First-principles data

BeMg4SSe4 (space group R3m) was studied in GGA-PBEsol, where its hole effective mass (harmonic mean over directions) equals 0.615 m0.
Mo2Ga2C (space group P63/mmc) was studied in LDA+SOC, where its computed band gap Eg equals 0.00 eV. When it is measured, the band gap is 0 eV (metallic, no gap).
Zr4RhIn (space group P4/mmm) was studied in vdW-DF3-opt2, where its volume per atom equals 20.8 Å^3/atom.
Within r²SCAN, AlZn3 (space group R-3m) is found to have a ΔHf of 0.04 eV atom⁻¹.